With PET-OMAD-S (machine-learned potential), we obtain for tetragonal HfAg [P4/nmm, #129] a volume of 19 Å³/atom.
With PET-OMAD-S (machine-learned potential), we obtain for monoclinic Ga₅AlP₆ [Cm, #8] a volume of 20 Å³/atom.
Calculations on trigonal ordered Ga₀.₅Al₀.₅Bi [P3m1, #156] with SCAN yield a volume of 32 Å³/atom.
With GFN1-xTB (tight binding), we obtain for Si2CGe [P3m1] (+3% biaxial strain in the (0001) plane) a volume of 18 Å³/atom.
Calculations on hexagonal FeSe [P6₃/mmc, #194] with DFT (PBEsol) yield a volume of 16 Å³/atom. When it is measured, the volume is 17.06 Å³/atom (diffraction).
With DFT (PBEsol), we obtain for Ag2MgGeS4 [C2] a volume of 22 Å³/atom.
With DFT (PBEsol), we obtain for WNbCSi [R3m] (+2.4% biaxial strain in the (0001) plane) a volume of 14 Å³/atom.
With DFT-LDA, we obtain for HfNbCN [P4/mmm] a volume of 11 Å³/atom.
Calculations on orthorhombic Rb₂NiTe₂ [Immm, #71] (uniaxial [010] strain of +2%) with DFT (PBE) yield a volume of 35 Å³/atom.
With DFT-LDA, we obtain for trigonal InGe₂SbTe₅ [P3m1, #156] a volume of 28 Å³/atom.
Calculations on monoclinic ordered Si₀.₅Ge₂.₅N₄ [Pm, #6] (+0.75% (001) biaxial strain) with r2SCAN meta-GGA yield a volume of 12 Å³/atom.
With LAK, we obtain for orthorhombic WGeSi [Cmcm, #63] (+2% (010) biaxial strain) a volume of 15 Å³/atom.
With DFT (PBE), we obtain for WC-type MoN [P-6m2] a volume of 10 Å³/atom. When MoN (P63mc) is measured, the volume is 10.01 Å³/atom (diffraction).
With DFT (PBE), we obtain for calcite-type FeCO₃ a volume of 10 Å³/atom. As measured, it has a volume of 9.75 Å³/atom (diffraction).
With PET-MAD-S 1.6+D3(BJ) (machine-learned potential), we obtain for trigonal ordered Hf₀.₅Ti₀.₅S₂ [P3̄m1, #164] (uniaxial [0001] strain of +1.2%) a volume of 21 Å³/atom.
With DFT (PBE), we obtain for HfMoCN [R3m] a volume of 11 Å³/atom.
With DFT (PBEsol), we obtain for NiAs-type MgS a volume of 17 Å³/atom. As measured, MgS (Fm-3m) has a volume of 17.61 Å³/atom (diffraction).
With rigid-ion Morse (force field), we obtain for orthorhombic ordered Sn₀.₅Si₀.₂₅Ge₀.₂₅O₂ [Immm, #71] a volume of 10 Å³/atom.
With DFT (PBEsol), we obtain for Sn4STe3 [Pm] a volume of 30 Å³/atom.
With DFT (PBEsol), we obtain for tetragonal Ni₂CuZn₃ [P4/mmm, #123] (+1% (110) biaxial strain) a volume of 12 Å³/atom.
With AM05, we obtain for rutile NiF₂ (remark: doubtful) a volume of 11 Å³/atom. Experiment gives it a volume of 11.11 Å³/atom (diffraction).
Calculations on rhombohedral ordered InP₀.₁₂₅As₀.₈₇₅ [R3, #146] (uniaxial [11̄00] strain of +1.5%) with PET-OMat-S+D3(BJ) (machine-learned potential) yield a volume of 26 Å³/atom.
With r2SCAN meta-GGA, we obtain for monoclinic Bi₃InSeTe₅ [Cm, #8] a volume of 34 Å³/atom.
Calculations on hexagonal Mg₂SbSe₂ [P6₃/mmc, #194] with r2SCAN+D3(BJ) yield a volume of 25 Å³/atom.